Q: What does LDA give for Ag1 Al1 Cu1 Zr1 in P4mm?
A: The DOS near E_F (about ±0.2 eV) is 0.633 states/eV per atom and the ⟨v_F⟩ is 4.397 10⁵ m/s.

Q: What does r2SCAN give for AlB2-type TiB2 in P6/mmm?
A: The DOS near E_F (about ±0.2 eV) is 0.121 states/eV per atom.

Q: What does PBEsol give for C1 N1 Nb2 in P4/mmm?
A: The DOS near E_F (about ±0.2 eV) is 0.414 states/eV per atom, the ⟨v_F⟩ is 8.357 10⁵ m/s, the VRH shear modulus G is 190.7 GPa, the E_Hill is 479.2 GPa, the c11 is 565.4 GPa and the c12 is 278.2 GPa.

Task: estimate the PBEsol result for δ′-NbN in P63/mmc (+2% biaxial strain in the (0001) plane, other dimensions held).
Answer: DOS near E_F (about ±0.2 eV) 0.229 states/eV per atom, ⟨v_F⟩ 4.630 10⁵ m/s, Drude plasma energy ħω_p averaged over directions 3.553 eV, in-plane Drude plasma frequency 3.304 eV, ħω_p,c 4.004 eV and directionally averaged resistivity–mean free path product 19.59 10⁻¹⁶ Ω m²
In experiments on NbN (Fm-3m), the plasma energy is 7.17 eV (film, 295 K, Drude-Lorentz fit to published optical spectra), the plasma energy is 10.6 eV (film, ellipsometry) and the plasma energy is 9.15 eV (film, Drude-Lorentz fit to a published dielectric function).